tetragonal Ir4TiSc3 (space group #123), (110) surface, 4.4 Å film / HSE06 hybrid DFT / calculated band gap Eg: 0.00 eV
orthorhombic TaZrCrC3 (space group #44), (010) surface, 4.5 Å film / HSEsol / calculated band gap Eg: 0.00 eV
columbite TiO2, (110) surface, 3.5 Å film / HISS / calculated band gap Eg: 5.73 eV [lab value: TiO2 (Pbcn): band gap = 3.18 eV (powder, nanostructure, valence-loss EELS and UV-VIS diffuse reflectance)]
hexagonal Zn2Ni6Ge (space group #189), (10-10) surface, 11.7 Å film / HSE06 hybrid DFT / calculated band gap Eg: 0.00 eV
orthorhombic ordered In0.6Al0.4As0.6Sb0.4 (space group #44) / HISS / calculated band gap Eg: 1.16 eV
IrPtSn4 (space group P4/mmm), (101) surface, 11.1 Å film / r2SCAN meta-GGA / calculated band gap Eg: 0.00 eV
trigonal MnAgSe2 (space group #164), (11-20) surface, 5.6 Å film / r2SCAN meta-GGA / calculated band gap Eg: 0.00 eV
NbAu5 (space group P2/m) / PBEsol+SOC / calculated band gap Eg: 0.00 eV
orthorhombic ordered MoSTe0.5Se0.5 (space group #44) / DFT-LDA / calculated band gap Eg: 0.00 eV
SrYCuSe3 (space group P21/m) / HSE06 hybrid DFT / calculated band gap Eg: 1.61 eV
orthorhombic TaZrN3 (space group #62) / HSE06 hybrid DFT / calculated band gap Eg: 0.47 eV
tetragonal Zn2Hf3 (space group #123), (110) surface, 6.8 Å film / HSE06 hybrid DFT / calculated band gap Eg: 0.00 eV